Computed values

With SevenNet-l3i5 (machine-learned potential), we obtain for SnPbSeS (space group P4/mmm, #123) a volume of 27 Å³/atom.
Calculations on 2H-CuInO2 with LDA yield a volume of 13 Å³/atom. In experiments on CuInO2 (R-3m), the volume is 13.60 Å³/atom (diffraction).
With optB88-vdW, we obtain for LaYO3 (space group P3m1, #156) (superlattice period 1 + 1) a volume of 15 Å³/atom.
Calculations on Fe2Co3Pt3 (space group P-4m2, #115) with EAM (force field) yield a volume of 12 Å³/atom.
Calculations on Ti2TaNbCu4 (space group P4/mmm, #123) with r²SCAN yield a volume of 15 Å³/atom.
Calculations on MgHg2Se3 (space group C2) with MACE-MPA-0 (machine-learned potential) (remark: doubtful: it relaxed to a cell whose proportions differ from the given one's by over 8%) yield a volume of 29 Å³/atom.
With AM05, we obtain for HfZrTi2Nb2N6 (space group P3m1, #156) (superlattice period 1 + 1) a volume of 11 Å³/atom.
Calculations on CoPt (space group P4/nmm, #129) (superlattice period 2 + 2) with PET-OMat-S (machine-learned potential) yield a volume of 13 Å³/atom. Measurements on CoPt (P4/mmm) find a volume of 13.34 Å³/atom (diffraction).